Q: What does MACE-MPA-0 (machine-learned potential) give for ordered W0.75Mo0.25O3 [Pmm2] ((100)-plane biaxial strain: -0.75%)?
A: The energy relative to the unstrained cell is 1.123 meV/atom and the mean in-plane stress, positive in tension is -1.685 GPa.

Q: What does r2SCAN give for SrPbTi2O6 [P4/mmm] (+1% biaxial strain in the (001) plane)?
A: The lattice constant a is 3.959 Å, the lattice constant c is 7.793 Å, the density is 6.614 g/cm³, the mean distance to the nearest neighbour is 2.124 Å, the shortest distance from Sr to its first shell of neighbours is 2.752 Å and the longest distance from Sr to its first shell of neighbours is 2.800 Å.

Task: estimate the GW (G0W0@PBE) result for ordered Mg0.5Zn0.5O [P3m1].
Answer: computed smallest direct gap 3.516 eV
Experiment gives Mg0.5Zn0.5O (alloy, P63mc) a band gap of 4.5 eV (film).

Q: What does MACE-MPA-0 (machine-learned potential) give for ordered Mg1.5Zn1.5Al2N4 [C2] (-1.5% uniaxial deformation along [010])?
A: The volume is 11.5 Å³/atom.

Q: What does PBEsol give for CdSnGe2O7 [C2] (-1.6% biaxial strain in the (001) plane)?
A: The volume is 12.8 Å³/atom.

Q: What does HSE06 give for GaBAsSb [R3m]?
A: The computed band gap is 1.31 eV.

Q: What does PBE0@PBE give for Na2ClBr [R-3m] (+1% biaxial strain in the (10-10) plane)?
A: The computed smallest direct gap is 6.006 eV.

Task: estimate the r2SCAN result for Ni3Sn2Sb2 [C2/m].
Answer: density of states within about 0.2 eV of the Fermi level 0.389 states/eV per atom

Task: estimate the MACE-MPA-0 (machine-learned potential) result for PbSiGe2 [P3m1] (-2.4% strain along the [1-100] axis, no transverse cell relaxation).
Answer: energy relative to the unstrained cell 4.099 meV/atom and uniaxial stress, positive in tension -2.114 GPa

Task: estimate the PBE+D4 result for KZnP [P63/mmc] ((0001)-plane biaxial strain: +1%).
Answer: volume 24.6 Å³/atom
Experiment gives unstrained KZnP (P63/mmc) a volume of 24.48 Å³/atom (diffraction).

Task: estimate the MS2 result for CrFeHgZn [P4mm] (at 8 GPa) (remark: not the ground state).
Answer: density of states within about 0.2 eV of the Fermi level 0.508 states/eV per atom, mean Fermi velocity 4.035 10⁵ m/s, spin polarisation near the Fermi level -18.04 % and largest spin moment on one atom 3.138 μB

Q: What does PBE+D3(BJ) give for PbSnO2 [P4/nmm] ((001)-plane biaxial strain: +0.8%) (remark: without LO-TO splitting)?
A: The top optical phonon is 473 cm-1.

Task: estimate the MS2 result for LaBi2 [Cmmm] (remark: doubtful: it includes the strain energy of another functional's geometry).
Answer: energy of formation -0.81 eV/atom

Q: What does LDA give for LiMnAs [P4/nmm] ((001)-plane biaxial strain: +1%)?
A: The density of states within about 0.4 eV of the Fermi level is 0.327 states/eV per atom and the largest spin moment on one atom is 3.251 μB.
When LiMnAs (P4/nmm) is measured, the ordered moment is 3.72 μB (for Mn, at 1.6 K, by neutron diffraction, on a powder).

Task: estimate the PBE result for LaLuAl2O6 [P4/mmm] (at 6 GPa).
Answer: volume 10.2 Å³/atom

Task: estimate the PBEsol result for bismuth scandate [P4mm] (external pressure of 16 GPa).
Answer: change in volume -13.23 %